Calculated properties

Ti-Mn-Al compound TiMn₂Al₅ in P4/mmm
functional: r2SCAN
volume: 15 Å³ per atom

GeNbSb in P4/nmm, (001) surface plane
functional: r2SCAN
work function: 5.0 eV

FeB₂ (iron boride) in Pnma
functional: r2SCAN
volume: 7 Å³ per atom
expt.: FeB2 (P6/mmm): volume 8.12 Å³/atom (diffraction)

B₂BaHfO₆ in R3̄
functional: HSE06
calculated least direct gap: 6.70 eV
calculated band gap with spin-orbit coupling: 6.69 eV
density: 5.49 g/cm³
energy above competing phases: -34 meV/atom

dolomite-type B₂MgO₆Sn
functional: HSE06
calculated least direct gap: 5.93 eV
calculated band gap with spin-orbit coupling: 5.84 eV

LiSn₂As₃ (lithium tin arsenide) in Cc
functional: r2SCAN
density: 4.82 g/cm³
energy above competing phases: -14 meV/atom
cohesive energy: 3.03 eV/atom

BiSb7Te12 in C2/m, Ca on Sb's site
functional: the study of a defect (r²SCAN+rVV10, against HSE06's band edges)
defect's formation energy in mid-gap, under the growth that favours it: 0.13 eV

Y₃AlO₆ (yttrium aluminum oxide) in Cmc2₁
functional: G0W0 with the Bethe-Salpeter equation (from r²SCAN)
energy of the lowest direct exciton by G0W0 and the Bethe-Salpeter equation: 6.26 eV
calculated binding energy of the exciton that the optical gap counts: 0.65 eV